Simulation summary

1. orthorhombic YVSi2 (No. 26), (110) facet, 9.2-Å-thick slab: DFT (PBE) N(E) within ~0.2 eV of E_F 0.871 states/eV per atom
2. AuCuIn8 (C222), (010) surface, 11.9 Å film: DFT (PBE) N(E) within ~0.2 eV of E_F 0.492 states/eV per atom
3. rhombohedral HfZrCN (No. 160), (11-20) facet, 6.5-Å-thick slab: DFT (PBEsol) N(E) within ~0.2 eV of E_F 0.484 states/eV per atom
4. orthorhombic Pd2Au (No. 63), (001) facet, 7.9-Å-thick slab: revPBE N(E) within ~0.2 eV of E_F 1.247 states/eV per atom
5. tetragonal TiNbO4 (No. 119): DFT (PBEsol) N(E) within ~0.2 eV of E_F 0.584 states/eV per atom, spin polarisation of the electronic states near the Fermi level 53.68 %, largest local spin magnetic moment μ_spin 0.297 Bohr magnetons
6. orthorhombic Al2Cu (No. 71), (001) facet, 8.3-Å-thick slab: DFT (PBEsol) N(E) within ~0.2 eV of E_F 0.274 states/eV per atom
7. hexagonal ordered Ta0.5Nb0.5C (No. 187): PBEsol+SOC N(E) within ~0.2 eV of E_F 0.435 states/eV per atom, average v_F 6.039 10⁵ m/s
8. hexagonal NbS2 (niobium(IV) sulfide) (No. 194), 2D form, 5-layer: DFT (PBEsol) N(E) within ~0.2 eV of E_F 0.849 states/eV per atom
9. orthorhombic PdPtGeSi (No. 31): DFT (PBE) N(E) within ~0.2 eV of E_F 0.254 states/eV per atom
10. trigonal NiAuSn2 (No. 164), (11-20) facet, 4.2-Å-thick slab: DFT (PBE) N(E) within ~0.2 eV of E_F 0.432 states/eV per atom
11. hexagonal NbReSi (No. 189), (10-10) facet, 11.8-Å-thick slab: DFT (PBEsol) N(E) within ~0.2 eV of E_F 0.514 states/eV per atom
12. NiAs-type vanadium monophosphide (No. 194), (10-10) facet, 8.0-Å-thick slab: r2SCAN meta-GGA N(E) within ~0.2 eV of E_F 0.914 states/eV per atom
13. monoclinic CuSn4AuBi4 (No. 5), (100) facet, 6.6-Å-thick slab: r2SCAN meta-GGA (remark: doubtful) N(E) within ~0.2 eV of E_F 0.336 states/eV per atom
14. CuAu-type NiPt: DFT (PBEsol) N(E) within ~0.2 eV of E_F 1.500 states/eV per atom, average v_F 3.270 10⁵ m/s, spin polarisation of the electronic states near the Fermi level -50.40 %, largest local spin magnetic moment μ_spin 0.751 Bohr magnetons [lab value: Ni0.5Pt0.5 (alloy, Fm-3m): ordered moment = 0.28 μB (for Ni, magnetic diffuse neutron scattering)]
15. BaMg2N2, slab model of the (110) surface, ~11 Å thick, indexed on the ordered crystal's axes: DFT (PBE) N(E) within ~0.2 eV of E_F 0.094 states/eV per atom
16. Mn2CoNi (P4/mmm), (110) surface, 8.1 Å film: DFT (PBEsol) N(E) within ~0.2 eV of E_F 1.122 states/eV per atom, spin polarisation of the electronic states near the Fermi level 38.88 %, largest local spin magnetic moment μ_spin 3.452 Bohr magnetons
17. W2MoSi6, slab model of the (001) surface, t_film ≈ 10 Å, surface ∥ parent {100}_tet: DFT (PBEsol) N(E) within ~0.2 eV of E_F 0.496 states/eV per atom
18. NiAs (nickel monoarsenide), slab model of the (11-20) surface, ca. 7 Å thick, outermost nickel exchanged for manganese: DFT (PBE) N(E) within ~0.2 eV of E_F 0.737 states/eV per atom, spin polarisation of the electronic states near the Fermi level -16.33 %, largest local spin magnetic moment μ_spin 2.585 Bohr magnetons
19. rhombohedral Li5Sn2 (No. 166), (0001) facet, 13.2-Å-thick slab: PBE+SOC N(E) within ~0.2 eV of E_F 0.469 states/eV per atom
20. Sn, (100) film, about 12 Å thick: DFT (PBEsol) (remark: doubtful: the k-mesh, or the interpolation on it, may be too coarse) N(E) within ~0.2 eV of E_F 0.456 states/eV per atom
21. Zr2Ag, slab model of the (001) surface, ca. 12 Å thick, outermost zirconium exchanged for titanium: DFT (PBEsol) (remark: doubtful) N(E) within ~0.2 eV of E_F 0.824 states/eV per atom, spin polarisation of the electronic states near the Fermi level 27.47 %
22. NaCl-type lanthanum monoantimonide, (001) facet, 9.8-Å-thick slab: DFT (PBEsol) (remark: doubtful) N(E) within ~0.2 eV of E_F 0.099 states/eV per atom
23. TaC (F-43m): DFT (PBEsol) N(E) within ~0.2 eV of E_F 0.360 states/eV per atom, average v_F 6.942 10⁵ m/s
24. hexagonal Mn3Sn (No. 194), (0001) facet, 6.5-Å-thick slab: DFT (PBE) (remark: doubtful) N(E) within ~0.2 eV of E_F 1.141 states/eV per atom
25. B20 PtAl (P213), (001) surface, 4.9 Å film: DFT (PBE) N(E) within ~0.2 eV of E_F 0.535 states/eV per atom
26. Mo (molybdenum), (111) facet, 4.5-Å-thick slab: DFT (PBEsol) (remark: doubtful) N(E) within ~0.2 eV of E_F 0.644 states/eV per atom
27. trigonal CoNi2Al3 (No. 164), (10-10) facet, 3.5-Å-thick slab: r2SCAN meta-GGA N(E) within ~0.2 eV of E_F 0.554 states/eV per atom
28. rock-salt zirconium(III) nitride (No. 225), (110) facet, 6.4-Å-thick slab: DFT (PBE) N(E) within ~0.2 eV of E_F 0.459 states/eV per atom
29. orthorhombic Ru3Ir (No. 44), (100) facet, 8.1-Å-thick slab: DFT (PBE) N(E) within ~0.2 eV of E_F 1.488 states/eV per atom
30. W2GeSi3 (Amm2), (010) surface, 4.6 Å film: DFT (PBE) (remark: doubtful) N(E) within ~0.2 eV of E_F 0.754 states/eV per atom
31. PtIn2, slab model of the (111) surface, ca. 15 Å thick: DFT (PBE) N(E) within ~0.2 eV of E_F 0.393 states/eV per atom
32. orthorhombic Cs4PF (No. 31), (100) facet, 11.4-Å-thick slab: DFT (PBEsol) N(E) within ~0.2 eV of E_F 0.329 states/eV per atom